We ran optB88-vdW on trigonal Ta2Hf2CN3 in P3m1, #156 and found that its mean atomic volume is 11.4 A^3/atom. When tetragonal TaTiSb in I4/mmm, #139 is calculated with HSE03, the mean atomic volume is 19.3 A^3/atom. When tetragonal NiHfSrAs2 in I-4m2, #119 is calculated with HISS, the mean atomic volume is 21.6 A^3/atom. We ran PET-OMAD-S (machine-learned potential) on rhombohedral ZnPt3CaSr in R3m, #160 (external pressure of 5 GPa) and found that its mean atomic volume is 18.0 A^3/atom. We ran PBEsol+D3(BJ) on rhombohedral InNaTe2 in R-3m, #166 and found that its mean atomic volume is 27.8 A^3/atom. When InNaTe2 (I4/mcm) is measured, the volume is 31.53 Å³/atom (diffraction). We ran optB88-vdW on SbNS in P21/c and found that its mean atomic volume is 30.1 A^3/atom. We ran HSE12s on L12 PtAu3 in Pm-3m and found that its mean atomic volume is 16.9 A^3/atom. When alpha-As2Te3 in C2/m (+2% biaxial strain in the (001) plane) is calculated with rVV10, the mean atomic volume is 31.1 A^3/atom. In experiments on unstrained As2Te3 (C2/m), the volume is 28.47 Å³/atom (diffraction). We ran LDA on monoclinic Ca2S5O in C2, #5 and found that its mean atomic volume is 19.8 A^3/atom. When hexagonal SnAgBa in P-6m2, #187 is calculated with WC, the mean atomic volume is 29.6 A^3/atom. When tetragonal ordered Hf0.25Zr0.75VGe in I4mm, #107 is calculated with PET-MAD-S 1.6 (machine-learned potential), the mean atomic volume is 16.8 A^3/atom. We ran HSE06 on MgGa2 in P6/mmm and found that its mean atomic volume is 18.6 A^3/atom. Experimentally, MgGa2 (P63/mmc) has a volume of 19.01 Å³/atom (diffraction).